At the r2SCAN level, K₃Zn₂HF₆ in I4/mmm shows a nearest neighbours (Zn–H) of 1.74 Å, a nearest neighbours (Zn–F) of 1.99 Å and a nearest neighbours (K–F) of 2.60 Å.
According to r2SCAN+U, PrVO₃ in P2₁/c has a largest spin moment within a sphere without 4f moments of 1.49 μB and a best other order less best altermagnet of -1.0 meV per magnetic atom.
At the r2SCAN level, TlCr₂V₃S₈ in Cm shows a bulk over shear modulus of 1.63, a longitudinal sound speed of 5.00 km/s, a transverse sound speed of 2.91 km/s, a mean sound speed of 3.23 km/s, a Debye temperature of 363 K and a minimum lattice thermal conductivity of 0.86 W/(m K).
According to r2SCAN, diterbium trioxide in C2/m has a shear modulus of 68.4 GPa, a Young's modulus of 179 GPa, a Poisson ratio of 0.31, a density of 8.70 g/cm³, a hydrostatic bulk modulus of 153 GPa and a universal anisotropy index of 0.89. Experiment gives it a density of 8.561 g/cm³ (monoclinic) and a bulk modulus of 133 GPa (powder, synchrotron XRD).